At the DFT (PBE) level, the (1 1 0) half-Heusler TiPtGe surface (10.6 Å film) shows an electron affinity of 4.24 eV.
According to optB86b-vdW, bcc niobium metal has a V/N of 17.7 Å³ per atom. As measured, it has a volume of 18.56 Å³/atom (diffraction).
At the DFT (PBEsol) level, the V(O)× defect in lithium cuprate in Immm (25-atom cell, from the pure elements) shows a defect formation enthalpy ΔHf of 2.50 eV.
At the DFT (PBEsol) level, a neutral As vacancy in GaAlPAs in R3m (28-atom cell, from the pure elements) shows a defect formation enthalpy ΔHf of 3.43 eV.
According to optB88-vdW, the Pb(In) defect (next to 4 Sb) in In3PSb2 in P3m1 (1 in 12) has a N(E) within ~0.4 eV of EF of 0.134 states/eV per atom.
At the r2SCAN meta-GGA level, the (1 1 0) fcc gold surface (5.7 Å film) shows an E_vac − EF of 4.98 eV. Experimentally, it has a work function of 5.2 eV (fcc, single crystal, (110) face).
At the DFT (PBE) level, ordered Ga0.5Al0.5Sb in R3m shows a calculated band gap of 0.45 eV.
According to DFT-LDA, the (1 0 0) surface plane of lautite (CuAsS) (11.3 Å film) (remark: doubtful: it includes the strain energy of another functional's geometry) has a surface energy of 0.67 J/m².
According to WC, Ga2AlAsSb2 in Imm2 (remark: doubtful: the gap is so narrow that the bands may be inverted) has an electron band mass of 0.03 mₑ.
According to DFT (PBEsol), KAlTe2 in I4/mcm has an a-axis length of 8.505 angstrom, a unit-cell parameter c of 6.902 angstrom, a density of 4.275 g/cm3, an average nearest-neighbour interatomic distance of 2.852 angstrom and an average bond length from Al to its 4 closest atoms of 2.653 angstrom.
At the DFT (PBEsol) level, ordered Sb2Te2.5Se0.5 in Cm shows an a-axis length of 19.96 angstrom, a b-axis length of 4.228 angstrom, a unit-cell parameter c of 7.323 angstrom, a density of 6.520 g/cm3, an average nearest-neighbour interatomic distance of 2.958 angstrom and a conventional unit-cell parameter β of 97.07 degrees.
At the LAK level, ordered HfTi0.5Zr1.5N2 in Cm shows a calculated band gap of 0.00 eV.
According to DFT (PBEsol), TiMoSi2 in Pmm2 has a N(E) within ~0.4 eV of EF of 0.458 states/eV per atom.
At the DFT (PBEsol) level, Ta2Nb2C3 in Cm shows an a-axis length of 5.387 angstrom, a b-axis length of 3.110 angstrom, a unit-cell parameter c of 10.33 angstrom, a density of 11.38 g/cm3, an average nearest-neighbour interatomic distance of 2.182 angstrom and an average bond length from Nb to its 3 closest atoms of 2.183 angstrom.
At the PBE+D3(BJ) level, a two-dimensional structure of SrHfTe6 in Amm2 (2 layers) shows a N(E) within ~0.2 eV of EF of 0.348 states/eV per atom.
At the BLYP level, the (0 0 1) Ir2Co3 surface in Immm (12.9 Å film) shows an E_vac − EF of 4.01 eV.
According to MACE-MPA-0 (machine-learned potential), NaAg2Al3O6 in C2/m has a highest Gamma-point phonon wavenumber of the calculated cell of 583.9 cm⁻¹.
At the DFT (PBEsol) level, TiMoCo6 in P-6m2 shows a N(E) within ~0.4 eV of EF of 1.110 states/eV per atom.
According to DFT (PBE), the (11-20) zinc germanium nitride surface in P3m1 (8.0 Å film) has an average nearest-neighbour interatomic distance of 1.876 angstrom, a slab thickness d between the centres of the outermost atoms of 6.850 angstrom and a smallest interatomic separation of 1.768 angstrom.
At the DFT (PBE) level, alpha-Sn in Fd-3m shows a N(E) within ~0.4 eV of EF of 0.106 states/eV per atom and a highest Gamma-point phonon wavenumber of the calculated cell of 172.9 cm⁻¹.
According to DFT (PBEsol), LiScTaS4 in P2/m has a N(E) within ~0.4 eV of EF of 0.270 states/eV per atom.
According to DFT (PBE), the (1 1 0) Hf3CN2 surface in I4/mmm (4.6 Å film) has a surface energy of 1.66 J/m².
According to r2SCAN meta-GGA, Fe2CoNiB4 in Pm (remark: doubtful) has a N(E) within ~0.4 eV of EF of 0.456 states/eV per atom, a spin polarisation near the Fermi level of -13.20 % and a largest local magnetic moment (spin contribution) of 1.748 μB.
At the TPSS level, the (010) surface of BiSbSeTe2 in Cm (6.4 Å film) shows an electron affinity of 4.59 eV.